Relaxed structures from a DFT study of interstitial W in InSb (F-43m)

They can include metastable forms and reference structures, such as a clean host or a free molecule. Learned potentials proposed many of the starting structures, and made any amorphous part.

A periodic cell (In27Sb27W, charge +3, net moment 1 μB), relaxed in r2SCAN+rVV10:
55
Lattice="9.7811 0 -9.7811 0 9.7811 -9.7811 9.7811 9.7811 0" pbc="T T T"
In 16.31 16.327 -19.542
Sb 11.464 11.482 -17.863
Sb 14.685 14.674 -17.911
Sb 17.919 17.973 -17.925
In 9.753 6.551 -16.304
In 16.272 13.042 -16.268
Sb 14.748 11.223 -14.751
Sb 11.398 8.107 -14.66
Sb 17.898 14.684 -14.677
Sb 14.682 17.926 -14.707
Sb 8.199 11.485 -14.601
Sb 11.665 14.674 -14.403
In 9.726 9.694 -13.07
In 9.768 3.308 -13.03
In 6.567 6.551 -13.008
In 13.023 12.546 -13.043
W 13.037 16.538 -13.025
Sb 14.4 14.65 -11.668
Sb 17.861 11.479 -11.456
Sb 11.398 4.902 -11.4
Sb 14.666 8.107 -11.406
Sb 8.117 8.159 -11.35
Sb 4.905 11.447 -11.374
Sb 8.161 14.671 -11.38
Sb 11.353 17.92 -11.376
Sb 11.315 11.224 -11.316
In 6.486 3.343 -9.776
In 13.035 3.304 -9.779
In 9.768 6.499 -9.773
In 9.797 13.039 -9.785
In 9.671 0.252 -9.657
In 3.276 6.545 -9.707
In 13.075 9.69 -9.733
In 6.532 9.837 -9.749
Sb 4.934 8.158 -8.161
Sb 14.591 11.476 -8.188
Sb 11.383 14.684 -8.158
Sb 8.145 4.901 -8.137
Sb 11.35 8.156 -8.127
Sb 8.146 11.474 -8.132
In 6.623 0.253 -6.614
In 13.018 6.543 -6.592
In 3.21 9.689 -6.553
In 3.236 3.305 -6.496
In 9.81 3.354 -6.478
In 6.509 6.496 -6.509
In 9.764 9.83 -6.523
Sb 4.88 4.898 -4.881
Sb 8.166 8.151 -4.935
Sb 11.374 11.444 -4.891
In 9.7 6.539 -3.266
In 3.253 0.121 -3.24
In 6.506 3.303 -3.245
In 3.25 6.5 -3.249
In 6.561 9.691 -3.216

A periodic cell (In27Sb27W, charge +3, net moment 3 μB), relaxed in r2SCAN+rVV10 with forces of up to 0.10 eV/Å left:
55
Lattice="9.7811 0 -9.7811 0 9.7811 -9.7811 9.7811 9.7811 0" pbc="T T T"
Sb 11.475 11.463 -17.875
Sb 14.684 14.669 -17.912
Sb 17.917 17.937 -17.923
In 9.767 6.532 -16.299
In 16.276 13.035 -16.276
Sb 11.4 8.105 -14.662
Sb 14.733 11.253 -14.733
Sb 17.9 14.682 -14.69
Sb 14.677 17.969 -14.706
Sb 8.203 11.479 -14.59
Sb 11.598 14.657 -14.474
In 9.741 9.69 -13.06
In 9.769 3.319 -13.04
In 6.554 6.523 -13.017
In 13.024 12.633 -13.04
W 13.053 16.555 -13.006
Sb 14.472 14.622 -11.586
Sb 17.858 11.476 -11.473
Sb 11.398 4.899 -11.4
Sb 14.663 8.106 -11.406
Sb 8.107 8.15 -11.372
Sb 4.92 11.45 -11.363
Sb 8.159 14.668 -11.37
Sb 11.358 17.97 -11.375
Sb 11.328 11.252 -11.336
In 13.041 3.308 -9.782
In 9.776 6.522 -9.792
In 16.296 6.527 -9.769
In 13.06 9.694 -9.752
In 9.793 13.031 -9.78
In 6.517 3.309 -9.735
In 3.26 6.545 -9.708
In 6.538 9.819 -9.746
In 9.64 0.241 -9.644
Sb 4.925 8.154 -8.159
Sb 14.581 11.459 -8.181
Sb 11.384 14.677 -8.159
Sb 8.146 4.943 -8.135
Sb 11.358 8.153 -8.131
Sb 8.146 11.459 -8.134
In 6.645 0.241 -6.626
In 13.026 6.537 -6.588
In 3.233 3.31 -6.495
In 9.783 3.32 -6.519
In 6.498 6.518 -6.49
In 3.224 9.692 -6.536
In 9.758 9.812 -6.526
Sb 4.88 4.895 -4.878
Sb 8.17 8.145 -4.916
Sb 11.361 11.448 -4.904
In 9.714 6.515 -3.258
In 3.254 0.171 -3.242
In 6.508 3.312 -3.238
In 3.249 6.499 -3.249
In 6.543 9.69 -3.227

A periodic cell (In27Sb27W), relaxed in r2SCAN+rVV10 with forces of up to 0.28 eV/Å left:
55
Lattice="9.7811 0 -9.7811 0 9.7811 -9.7811 9.7811 9.7811 0" pbc="T T T"
In 13.135 13.175 -19.371
In 16.237 16.298 -19.355
Sb 11.421 11.483 -17.875
Sb 17.911 18.034 -17.905
Sb 15.042 14.394 -17.526
In 13.106 9.956 -16.187
In 9.798 13.089 -16.24
In 13 16.237 -16.236
In 19.348 16.295 -16.22
Sb 15.006 11.807 -15.002
Sb 17.528 14.4 -15
Sb 11.399 8.151 -14.713
W 14.632 14.601 -14.68
Sb 8.116 11.453 -14.645
Sb 14.562 18.002 -14.633
Sb 11.334 14.729 -14.502
In 9.74 9.743 -13.103
In 16.187 9.961 -13.092
In 19.367 13.164 -13.103
In 12.981 6.564 -12.987
In 13.044 12.993 -13.025
In 16.161 16.274 -13.046
Sb 8.132 7.998 -11.54
Sb 11.495 11.311 -11.502
Sb 11.408 4.828 -11.406
Sb 14.708 8.147 -11.401
Sb 17.883 11.463 -11.398
Sb 4.876 11.489 -11.344
Sb 8.078 14.714 -11.324
Sb 14.529 14.727 -11.318
Sb 11.353 18.026 -11.342
In 9.973 13.132 -9.965
In 6.46 9.641 -9.934
In 9.76 6.449 -9.8
In 16.251 13.076 -9.774
In 9.76 0.131 -9.731
In 3.157 6.634 -9.666
In 13.097 9.741 -9.748
Sb 8.795 10.803 -8.779
Sb 11.502 7.996 -8.172
Sb 8.121 4.889 -8.115
Sb 4.878 8.226 -8.08
Sb 14.625 11.453 -8.116
Sb 11.32 14.718 -8.069
In 7.228 12.372 -7.192
In 6.471 0.034 -6.48
In 3.229 3.309 -6.486
In 6.509 6.539 -6.504
In 9.953 9.627 -6.445
Sb 4.857 4.944 -4.852
Sb 8.076 8.233 -4.872
Sb 11.339 11.492 -4.864
In 3.184 0.109 -3.178
In 6.5 3.303 -3.233
In 9.67 6.647 -3.15

A periodic cell (In27Sb27W, charge -4), relaxed in r2SCAN+rVV10 with forces of up to 0.16 eV/Å left:
55
Lattice="9.7811 0 -9.7811 0 9.7811 -9.7811 9.7811 9.7811 0" pbc="T T T"
Sb 14.885 14.257 -18.358
Sb 11.368 11.374 -17.92
Sb 17.651 17.989 -17.729
In 13.199 15.801 -16.784
In 10.379 13.257 -15.902
In 15.924 19.53 -15.899
Sb 18.296 14.455 -14.906
Sb 8.207 11.464 -14.816
Sb 11.446 8.251 -14.703
Sb 14.414 11.674 -14.667
Sb 14.734 17.142 -14.677
In 12.138 13.617 -13.522
In 16.183 9.985 -13.173
In 12.932 19.142 -13.244
In 7.05 6.249 -13.127
In 13.023 6.538 -13.06
In 6.592 12.966 -13.069
In 9.737 9.861 -13.036
W 12.693 16.408 -12.861
Sb 14.674 14.518 -12.063
In 10.056 16.305 -12.117
Sb 4.925 11.085 -11.713
Sb 14.552 8.34 -11.468
Sb 11.305 11.653 -11.501
Sb 11.485 4.857 -11.363
Sb 8.322 8.033 -11.378
Sb 17.708 11.647 -11.393
Sb 7.983 14.66 -11.205
Sb 11.744 18.47 -10.686
In 12.865 15.879 -10.103
In 3.247 12.641 -10.043
In 6.411 9.5 -9.854
In 12.99 10.111 -9.854
In 16.136 6.696 -9.784
In 6.424 3.764 -9.726
In 19.154 9.906 -9.696
In 9.944 6.52 -9.563
In 9.579 12.889 -9.64
Sb 4.858 7.784 -8.216
Sb 11.349 14.57 -8.157
Sb 11.682 8.273 -8.141
Sb 8.066 11.067 -8.099
Sb 14.79 11.523 -8.147
Sb 8.406 4.811 -7.895
In 3.431 9.752 -6.656
In 0.082 6.649 -6.646
In 3.336 3.287 -6.502
In 6.564 12.9 -6.518
In 6.758 6.62 -6.4
In 9.837 9.608 -6.388
Sb 11.076 6.438 -5.209
Sb 4.967 4.938 -4.854
Sb 11.531 11.326 -4.89
Sb 8.292 8.131 -4.5
In 0.122 3.138 -3.187

A periodic cell (In27Sb27W, charge +4, net moment 2 μB), relaxed in HSE06:
55
Lattice="9.7811 0 -9.7811 0 9.7811 -9.7811 9.7811 9.7811 0" pbc="T T T"
Sb 11.49 11.464 -17.869
Sb 14.69 14.672 -17.91
Sb 17.917 17.931 -17.925
In 9.768 6.544 -16.285
In 16.275 13.036 -16.276
Sb 11.406 8.104 -14.653
Sb 14.738 11.254 -14.74
Sb 17.892 14.682 -14.685
Sb 14.642 17.947 -14.67
Sb 8.195 11.464 -14.577
Sb 11.613 14.638 -14.455
In 9.754 9.687 -13.056
In 9.766 3.324 -13.031
In 6.578 6.541 -13.005
In 13.023 12.588 -13.039
W 13.035 16.513 -13.026
Sb 14.442 14.627 -11.618
Sb 17.868 11.456 -11.484
Sb 11.397 4.902 -11.402
Sb 14.657 8.102 -11.414
Sb 8.116 8.168 -11.355
Sb 4.926 11.472 -11.357
Sb 8.168 14.673 -11.376
Sb 11.407 17.945 -11.401
Sb 11.322 11.254 -11.323
In 13.034 3.319 -9.781
In 9.783 6.517 -9.793
In 16.292 6.538 -9.781
In 13.059 9.683 -9.761
In 9.791 13.034 -9.781
In 6.546 3.266 -9.722
In 3.285 6.529 -9.679
In 6.534 9.834 -9.745
In 9.637 0.255 -9.622
Sb 4.932 8.168 -8.153
Sb 14.566 11.456 -8.186
Sb 11.373 14.679 -8.156
Sb 8.143 4.947 -8.141
Sb 11.351 8.164 -8.129
Sb 8.146 11.467 -8.134
In 6.653 0.255 -6.648
In 13.011 6.532 -6.606
In 3.24 3.321 -6.497
In 9.749 3.284 -6.538
In 6.497 6.513 -6.49
In 3.223 9.685 -6.524
In 9.759 9.828 -6.527
Sb 4.883 4.9 -4.88
Sb 8.167 8.159 -4.927
Sb 11.355 11.472 -4.914
In 3.25 6.488 -3.251
In 9.7 6.538 -3.264
In 3.253 0.213 -3.245
In 6.51 3.319 -3.244
In 6.531 9.683 -3.23

A periodic cell (In27Sb27W, charge +3, net moment 3 μB), relaxed in HSE06 with forces of up to 0.13 eV/Å left:
55
Lattice="9.7811 0 -9.7811 0 9.7811 -9.7811 9.7811 9.7811 0" pbc="T T T"
Sb 11.472 11.46 -17.882
Sb 14.691 14.657 -17.925
Sb 17.92 17.922 -17.923
In 9.776 6.53 -16.287
In 16.285 13.02 -16.291
Sb 11.402 8.122 -14.66
Sb 14.708 11.311 -14.712
Sb 17.909 14.666 -14.696
Sb 14.662 17.936 -14.705
Sb 8.193 11.468 -14.593
Sb 11.546 14.682 -14.524
In 9.776 3.309 -13.038
In 6.587 6.518 -13.027
In 13.031 6.51 -13.032
In 9.764 9.715 -13.047
In 13.018 12.754 -13.046
W 13.076 16.545 -12.982
Sb 17.873 11.46 -11.471
Sb 14.521 14.637 -11.535
Sb 11.401 4.901 -11.408
Sb 14.658 8.121 -11.405
Sb 8.125 8.157 -11.378
Sb 11.35 11.312 -11.357
Sb 4.919 11.443 -11.365
Sb 8.145 14.659 -11.365
Sb 11.361 17.938 -11.389
In 13.036 3.304 -9.79
In 9.782 6.52 -9.797
In 16.285 6.527 -9.778
In 13.043 9.717 -9.773
In 6.527 9.797 -9.754
In 9.778 13.02 -9.773
In 6.547 3.276 -9.714
In 3.251 6.535 -9.676
In 9.646 0.221 -9.642
Sb 14.586 11.449 -8.174
Sb 8.149 4.949 -8.132
Sb 4.914 8.161 -8.142
Sb 11.365 8.158 -8.145
Sb 8.145 11.425 -8.137
Sb 11.374 14.662 -8.146
In 6.645 0.219 -6.626
In 13.025 6.519 -6.616
In 3.243 3.305 -6.49
In 9.768 3.298 -6.528
In 6.495 6.52 -6.487
In 3.234 9.718 -6.514
In 9.762 9.79 -6.519
Sb 4.878 4.901 -4.874
Sb 8.15 8.155 -4.905
Sb 11.366 11.441 -4.908
In 9.685 6.505 -3.257
In 3.256 0.172 -3.243
In 6.502 3.305 -3.243
In 6.513 9.715 -3.238

A periodic cell (In27Sb27W, charge +2, net moment 4 μB), relaxed in HSE06:
55
Lattice="9.7811 0 -9.7811 0 9.7811 -9.7811 9.7811 9.7811 0" pbc="T T T"
In 13.031 13.093 -19.47
In 16.354 16.311 -19.476
Sb 11.426 11.395 -17.922
Sb 17.906 18.035 -17.91
Sb 14.728 14.642 -17.747
In 19.466 16.307 -16.355
In 9.884 13.093 -16.312
Sb 11.369 8.071 -14.686
Sb 14.669 11.282 -14.677
W 14.644 14.348 -14.707
Sb 17.733 14.652 -14.728
Sb 14.681 18.273 -14.661
Sb 8.219 11.534 -14.645
Sb 11.609 14.646 -14.623
In 6.432 6.727 -13.12
In 9.725 9.722 -13.122
In 19.458 13.093 -13.037
In 9.88 16.312 -12.989
In 12.927 12.753 -12.91
Sb 14.616 14.652 -11.595
Sb 11.401 4.872 -11.412
Sb 8.15 8.128 -11.407
Sb 14.683 8.073 -11.381
Sb 17.91 11.398 -11.429
Sb 8.192 14.696 -11.377
Sb 11.439 18.035 -11.43
Sb 11.321 11.216 -11.319
Sb 4.92 11.534 -11.349
In 16.308 13.092 -9.873
In 12.99 16.307 -9.863
In 9.777 0.033 -9.785
In 9.781 6.474 -9.782
In 6.436 9.723 -9.833
In 9.784 13.022 -9.781
In 13.127 9.722 -9.726
Sb 8.156 4.872 -8.154
Sb 4.878 8.072 -8.183
Sb 11.416 8.121 -8.155
Sb 8.248 11.212 -8.246
Sb 14.644 11.529 -8.209
Sb 11.373 14.693 -8.183
In 6.575 0.239 -6.567
In 3.213 9.683 -6.564
In 6.651 12.746 -6.644
In 3.241 3.333 -6.535
In 6.534 6.498 -6.528
In 13.142 6.749 -6.433
In 9.845 9.718 -6.441
Sb 4.89 4.908 -4.89
Sb 8.193 8.072 -4.879
Sb 11.346 11.53 -4.915
In 3.247 6.498 -3.252
In 3.211 0.241 -3.207
In 6.542 3.337 -3.243
In 6.564 9.684 -3.222

A periodic cell (In27Sb27W, net moment 4 μB), relaxed in HSE06 with forces of up to 0.16 eV/Å left:
55
Lattice="9.7811 0 -9.7811 0 9.7811 -9.7811 9.7811 9.7811 0" pbc="T T T"
Sb 14.826 14.57 -18.1
Sb 11.411 11.543 -17.795
Sb 17.804 17.948 -17.799
In 9.78 13.197 -16.142
Sb 14.816 11.272 -14.782
Sb 18.047 14.587 -14.768
Sb 11.423 8.146 -14.683
Sb 11.771 14.689 -14.713
Sb 8.139 11.428 -14.64
Sb 14.561 17.725 -14.591
In 13.186 12.838 -13.16
In 6.692 6.444 -13.138
In 9.793 9.778 -13.051
In 6.499 13.035 -13.015
In 9.832 16.37 -12.951
In 12.924 19.483 -12.928
W 12.613 16.411 -12.724
Sb 14.634 14.726 -11.633
Sb 11.458 11.406 -11.462
Sb 8.19 14.668 -11.454
Sb 11.423 4.875 -11.422
Sb 8.177 8.128 -11.438
Sb 14.685 8.146 -11.424
Sb 4.876 11.344 -11.44
Sb 17.816 11.523 -11.393
Sb 11.109 18.247 -11.14
In 6.394 3.395 -9.751
In 9.79 6.504 -9.792
In 6.531 9.747 -9.809
In 13.053 9.783 -9.801
In 3.257 12.988 -9.82
In 9.826 13.041 -9.835
In 12.911 16.434 -9.829
In 9.488 0.314 -9.447
Sb 4.886 8.122 -8.198
Sb 11.446 8.125 -8.188
Sb 8.238 11.342 -8.223
Sb 11.433 14.683 -8.199
Sb 8.145 4.916 -8.131
Sb 14.636 11.425 -8.134
In 13.193 6.425 -6.782
In 0.044 6.531 -6.571
In 3.259 9.741 -6.569
In 6.613 12.973 -6.603
In 6.51 6.541 -6.513
In 9.82 9.729 -6.523
In 13.009 13.05 -6.509
In 6.372 0.02 -6.365
Sb 4.893 4.88 -4.897
Sb 8.202 8.107 -4.884
Sb 11.432 11.355 -4.88
In 3.274 6.511 -3.271
In 6.596 9.723 -3.247
In 9.815 12.991 -3.249
In 6.606 6.544 -0.071

A periodic cell (In27Sb27W, charge -2, net moment 2 μB), relaxed in HSE06:
55
Lattice="9.7811 0 -9.7811 0 9.7811 -9.7811 9.7811 9.7811 0" pbc="T T T"
Sb 14.772 14.485 -18.173
Sb 11.365 11.434 -17.852
Sb 17.759 18.036 -17.828
In 13.241 16.153 -16.555
In 9.778 6.687 -16.333
In 9.895 13.19 -16.15
In 6.344 9.827 -16.049
Sb 18.147 14.525 -14.874
Sb 14.744 11.29 -14.795
Sb 11.457 8.224 -14.664
Sb 8.165 11.503 -14.61
Sb 11.754 14.808 -14.622
Sb 14.707 17.54 -14.573
In 6.935 6.369 -13.171
In 13.279 12.992 -13.12
In 9.821 3.268 -12.99
In 13.068 6.554 -13.037
In 9.838 9.872 -13.011
In 16.348 9.852 -13
In 6.507 13.047 -12.906
In 10.02 16.696 -12.835
W 12.733 16.702 -12.675
Sb 4.744 11.205 -11.636
Sb 14.737 14.911 -11.64
Sb 8.239 14.801 -11.455
Sb 11.466 4.9 -11.385
Sb 8.223 8.165 -11.427
Sb 14.683 8.216 -11.388
Sb 11.475 11.544 -11.409
Sb 17.868 11.553 -11.336
Sb 2.372 8.576 -10.422
In 11.891 15.442 -10.448
In 6.235 9.526 -9.88
In 3.238 12.823 -9.886
In 19.471 9.791 -9.762
In 13.043 9.865 -9.758
In 9.575 12.922 -9.773
In 6.45 3.506 -9.742
In 9.834 6.552 -9.75
Sb 4.638 7.781 -8.344
Sb 7.987 11.15 -8.306
Sb 8.212 4.981 -8.052
Sb 11.493 8.167 -8.121
Sb 14.697 11.49 -8.115
Sb 11.159 14.49 -8.001
In 3.344 9.671 -6.689
In 6.58 12.94 -6.626
In 3.342 3.355 -6.477
In 6.535 6.705 -6.522
In 9.761 9.8 -6.548
Sb 11.371 11.502 -4.971
Sb 4.984 4.964 -4.844
Sb 8.213 8.216 -4.79
In 12.617 9.581 -3.438
In 6.566 6.542 -0.023

A periodic cell (In27Sb27W, charge -3, net moment 1 μB), relaxed in HSE06 with forces of up to 0.16 eV/Å left:
55
Lattice="9.7811 0 -9.7811 0 9.7811 -9.7811 9.7811 9.7811 0" pbc="T T T"
In 16.29 16.302 -19.454
Sb 11.411 11.366 -18.002
Sb 17.935 18.022 -17.948
Sb 14.622 14.774 -17.768
In 9.807 6.619 -16.348
In 16.067 19.297 -16.204
In 13.265 16.456 -15.801
Sb 14.717 11.259 -14.77
Sb 18.103 14.606 -14.783
Sb 11.479 8.179 -14.678
Sb 8.092 11.331 -14.737
Sb 11.44 14.512 -14.663
Sb 14.871 18.326 -13.776
In 6.915 6.51 -13.092
In 9.815 9.831 -13.057
In 13.133 12.905 -13.11
In 6.594 12.966 -12.971
In 9.796 3.318 -12.914
In 10.01 16.298 -12.86
W 12.736 16.7 -12.883
Sb 14.682 14.855 -11.76
Sb 4.72 11.286 -11.687
Sb 14.692 8.179 -11.362
Sb 11.45 11.419 -11.362
Sb 8.142 14.736 -11.38
Sb 11.524 4.888 -11.304
Sb 8.34 8.18 -11.283
Sb 17.933 11.459 -11.321
Sb 2.68 8.912 -10.967
In 12.171 15.857 -10.35
In 9.905 19.359 -9.981
In 6.42 3.451 -9.855
In 6.278 9.649 -9.928
In 9.665 12.962 -9.776
In 13.058 9.8 -9.684
In 3.438 12.948 -9.74
In 9.961 6.552 -9.621
Sb 4.693 7.816 -8.412
Sb 7.926 11.309 -8.304
Sb 8.156 4.957 -8.123
Sb 14.783 11.441 -8.145
Sb 11.302 14.558 -8.089
Sb 11.575 8.161 -7.907
In 3.335 9.651 -6.722
In 9.739 3.162 -6.607
In 9.622 9.825 -6.631
In 3.437 3.34 -6.541
In 6.513 6.701 -6.542
In 6.522 13.02 -6.538
Sb 11.233 11.656 -5.104
Sb 5.018 4.942 -4.838
Sb 8.244 8.124 -4.778
In 11.8 9.195 -4.079
In 3.295 6.521 -3.239
In 6.587 9.801 -3.227

A periodic cell (In27Sb27W, charge -1, net moment 3 μB), relaxed in HSE06:
55
Lattice="9.7811 0 -9.7811 0 9.7811 -9.7811 9.7811 9.7811 0" pbc="T T T"
Sb 14.762 14.521 -18.081
Sb 11.371 11.445 -17.858
Sb 17.796 17.996 -17.852
In 13.167 16.179 -16.512
In 9.771 6.656 -16.295
In 9.847 13.183 -16.206
Sb 14.754 11.261 -14.792
Sb 18.093 14.563 -14.804
Sb 11.456 8.218 -14.669
Sb 8.174 11.495 -14.628
Sb 11.7 14.752 -14.626
Sb 14.675 17.698 -14.64
In 6.824 6.446 -13.153
In 13.261 12.949 -13.145
In 13.052 6.536 -13.044
In 9.835 9.859 -13.022
In 6.559 13.117 -12.977
In 9.951 16.576 -12.799
W 12.663 16.679 -12.707
Sb 14.705 14.859 -11.65
Sb 4.922 11.357 -11.499
Sb 11.448 4.885 -11.405
Sb 8.206 8.184 -11.427
Sb 14.673 8.195 -11.409
Sb 11.464 11.53 -11.418
Sb 17.869 11.52 -11.369
Sb 8.212 14.775 -11.389
Sb 2.36 8.675 -10.564
In 11.956 15.47 -10.418
In 6.463 3.47 -9.771
In 9.806 6.528 -9.789
In 16.298 6.542 -9.788
In 6.311 9.554 -9.796
In 13.032 9.835 -9.788
In 3.237 12.902 -9.839
In 9.605 12.912 -9.752
In 19.456 9.82 -9.739
Sb 4.601 7.811 -8.395
Sb 11.463 8.144 -8.162
Sb 8.047 11.171 -8.224
Sb 14.667 11.487 -8.162
Sb 8.172 4.988 -8.083
Sb 11.179 14.492 -7.993
In 3.335 9.674 -6.69
In 6.465 6.695 -6.557
In 6.589 12.943 -6.584
In 3.311 3.288 -6.46
In 9.783 9.722 -6.513
In 6.417 0.097 -6.392
Sb 4.942 4.948 -4.874
Sb 11.413 11.392 -4.926
Sb 8.202 8.127 -4.812
In 12.983 9.76 -3.3
In 0.052 3.228 -3.234
In 6.583 9.795 -3.241

A periodic cell (In27Sb27W, charge +2), relaxed in HSE06:
55
Lattice="9.7811 0 -9.7811 0 9.7811 -9.7811 9.7811 9.7811 0" pbc="T T T"
Sb 11.481 11.506 -17.859
Sb 14.681 14.698 -17.863
Sb 17.932 18.006 -17.933
In 16.255 13.005 -16.252
In 9.879 13.196 -16.209
Sb 14.786 11.091 -14.78
Sb 11.383 8.072 -14.691
Sb 17.857 14.702 -14.674
Sb 14.713 17.959 -14.74
Sb 8.226 11.506 -14.605
Sb 11.813 14.592 -14.275
In 9.768 3.326 -13.066
In 9.691 9.64 -13.093
In 6.474 6.542 -12.978
In 13.037 12.333 -13.05
W 13.041 16.647 -13.044
Sb 14.271 14.586 -11.819
Sb 17.864 11.5 -11.475
Sb 11.409 4.896 -11.408
Sb 8.096 8.117 -11.358
Sb 14.698 8.071 -11.387
Sb 4.922 11.459 -11.38
Sb 8.227 14.694 -11.412
Sb 11.338 17.951 -11.374
Sb 11.305 11.095 -11.3
In 16.215 13.182 -9.861
In 13.072 3.324 -9.77
In 3.331 6.543 -9.827
In 9.771 6.484 -9.775
In 6.545 9.832 -9.753
In 9.839 13.01 -9.827
In 9.685 0.293 -9.667
In 13.1 9.635 -9.693
In 6.573 16.288 -9.742
Sb 8.149 4.865 -8.151
Sb 4.938 8.122 -8.197
Sb 14.602 11.499 -8.217
Sb 11.412 14.707 -8.223
Sb 11.357 8.116 -8.105
Sb 8.16 11.483 -8.146
In 6.634 0.296 -6.624
In 3.198 9.64 -6.601
In 9.735 16.292 -6.563
In 3.231 3.326 -6.529
In 6.524 6.485 -6.531
In 12.979 6.531 -6.491
In 9.771 9.83 -6.532
Sb 4.892 4.896 -4.892
Sb 8.197 8.116 -4.947
Sb 11.391 11.459 -4.908
In 3.261 6.505 -3.259
In 9.816 6.527 -3.338
In 3.267 0.13 -3.249
In 6.532 3.321 -3.234
In 6.612 9.636 -3.201

A periodic cell (In27Sb27W, charge +2, net moment 2 μB), relaxed in HSE06:
55
Lattice="9.7811 0 -9.7811 0 9.7811 -9.7811 9.7811 9.7811 0" pbc="T T T"
Sb 11.451 11.474 -17.884
Sb 14.69 14.647 -17.938
Sb 17.918 17.965 -17.916
In 19.554 16.316 -16.312
Sb 11.402 8.127 -14.673
Sb 14.708 11.304 -14.719
Sb 17.926 14.66 -14.703
Sb 14.681 17.891 -14.724
Sb 8.208 11.489 -14.614
Sb 11.602 14.747 -14.466
In 6.584 6.514 -13.051
In 9.758 9.725 -13.056
In 13.021 12.748 -13.051
In 9.772 3.288 -13.033
In 13.03 6.519 -13.031
W 13.067 16.564 -12.965
Sb 14.492 14.674 -11.587
Sb 11.397 4.901 -11.41
Sb 8.129 8.148 -11.393
Sb 14.659 8.128 -11.393
Sb 11.356 11.308 -11.358
Sb 4.903 11.422 -11.391
Sb 17.855 11.486 -11.44
Sb 8.132 14.651 -11.362
Sb 11.313 17.906 -11.362
In 13.034 3.284 -9.801
In 9.766 6.51 -9.788
In 16.298 6.537 -9.759
In 6.523 9.791 -9.772
In 9.783 13.021 -9.772
In 9.665 0.222 -9.673
In 6.492 3.331 -9.737
In 3.234 6.554 -9.704
In 13.047 9.73 -9.749
Sb 4.914 8.152 -8.152
Sb 14.608 11.458 -8.161
Sb 8.152 4.921 -8.125
Sb 11.361 8.151 -8.145
Sb 8.15 11.409 -8.142
Sb 11.391 14.66 -8.146
In 6.615 0.211 -6.575
In 13.043 6.524 -6.622
In 3.24 3.284 -6.48
In 9.824 3.352 -6.487
In 6.506 6.514 -6.498
In 3.232 9.726 -6.54
In 9.768 9.787 -6.505
In 6.51 13.017 -6.516
Sb 4.878 4.902 -4.874
Sb 8.14 8.154 -4.896
Sb 11.384 11.415 -4.876
In 3.256 0.078 -3.234
In 6.502 3.287 -3.249
In 9.674 6.502 -3.245
In 6.52 9.732 -3.223

A periodic cell (In27Sb27W, charge +2, net moment 4 μB), relaxed in HSE06 with forces of up to 0.20 eV/Å left:
55
Lattice="9.7811 0 -9.7811 0 9.7811 -9.7811 9.7811 9.7811 0" pbc="T T T"
Sb 11.454 11.471 -17.87
Sb 14.687 14.648 -17.937
Sb 17.918 17.944 -17.917
In 9.771 6.525 -16.297
Sb 14.727 17.964 -14.769
Sb 11.401 8.127 -14.668
Sb 14.702 11.32 -14.711
Sb 17.919 14.651 -14.69
Sb 8.204 11.476 -14.608
Sb 11.54 14.7 -14.534
In 6.555 6.537 -13.083
In 9.782 3.284 -13.036
In 13.031 6.517 -13.031
In 9.759 9.722 -13.045
In 13.022 12.792 -13.047
W 13.101 16.604 -12.948
Sb 14.549 14.635 -11.513
Sb 11.4 4.897 -11.408
Sb 8.121 8.136 -11.397
Sb 14.66 8.129 -11.398
Sb 11.357 11.322 -11.365
Sb 4.897 11.412 -11.388
Sb 17.857 11.473 -11.45
Sb 8.136 14.65 -11.374
Sb 11.283 17.975 -11.326
In 13.036 3.282 -9.796
In 9.773 6.517 -9.788
In 16.296 6.528 -9.77
In 13.039 9.729 -9.76
In 6.521 9.78 -9.768
In 9.775 13.021 -9.771
In 9.658 0.223 -9.659
In 6.509 3.32 -9.745
In 3.201 6.554 -9.723
Sb 4.897 8.139 -8.158
Sb 14.605 11.461 -8.181
Sb 8.153 4.924 -8.126
Sb 11.378 8.141 -8.138
Sb 8.146 11.405 -8.142
Sb 11.384 14.654 -8.143
In 6.619 0.215 -6.599
In 13.061 6.522 -6.588
In 3.241 3.284 -6.484
In 9.808 3.339 -6.483
In 6.5 6.519 -6.499
In 3.24 9.724 -6.529
In 9.766 9.776 -6.511
In 6.51 13.018 -6.518
Sb 4.879 4.897 -4.875
Sb 8.148 8.141 -4.892
Sb 11.387 11.405 -4.885
In 3.253 0.072 -3.238
In 6.497 3.284 -3.244
In 9.711 6.517 -3.222
In 6.517 9.729 -3.238

A periodic cell (In27Sb27W), relaxed in HSE06:
55
Lattice="9.7811 0 -9.7811 0 9.7811 -9.7811 9.7811 9.7811 0" pbc="T T T"
Sb 14.786 14.563 -18.12
Sb 11.359 11.449 -17.901
Sb 17.856 18.04 -17.907
In 9.833 6.718 -16.352
Sb 18.204 14.578 -14.851
Sb 11.482 8.259 -14.662
Sb 14.702 11.419 -14.736
Sb 11.621 14.788 -14.741
Sb 8.122 11.465 -14.599
Sb 14.727 17.558 -14.546
In 7.012 6.434 -13.125
In 13.235 13.128 -13.077
In 13.063 6.574 -13.035
In 9.864 9.901 -13.016
In 16.315 9.896 -12.99
In 6.493 13.069 -12.93
W 12.705 16.416 -12.776
In 9.968 16.694 -12.811
Sb 4.761 11.251 -11.577
Sb 14.799 15.012 -11.57
Sb 11.466 4.925 -11.389
Sb 8.258 8.241 -11.382
Sb 14.682 8.226 -11.4
Sb 11.457 11.598 -11.376
Sb 17.893 11.554 -11.354
Sb 8.249 14.765 -11.415
In 11.754 15.003 -10.667
Sb 2.402 8.225 -10.577
In 3.248 12.914 -9.854
In 9.844 6.565 -9.756
In 6.26 9.583 -9.844
In 13.054 9.878 -9.785
In 6.478 3.456 -9.716
In 9.514 12.884 -9.65
Sb 4.629 7.879 -8.317
Sb 7.935 11.156 -8.176
Sb 8.163 5.037 -8.078
Sb 11.47 8.214 -8.142
Sb 14.686 11.477 -8.121
Sb 11.212 14.498 -8.018
In 13.185 6.442 -6.772
In 3.333 9.769 -6.654
In 6.577 13.034 -6.556
In 9.735 3.331 -6.47
In 6.483 6.697 -6.495
In 9.763 9.789 -6.51
In 6.423 0.032 -6.391
In 3.326 3.292 -6.444
Sb 11.417 11.395 -4.898
Sb 4.943 4.955 -4.845
Sb 8.177 8.226 -4.773
In 12.8 9.487 -3.408
In 0.082 3.254 -3.208
In 9.78 9.779 -0.084
In 6.573 6.571 -0.038
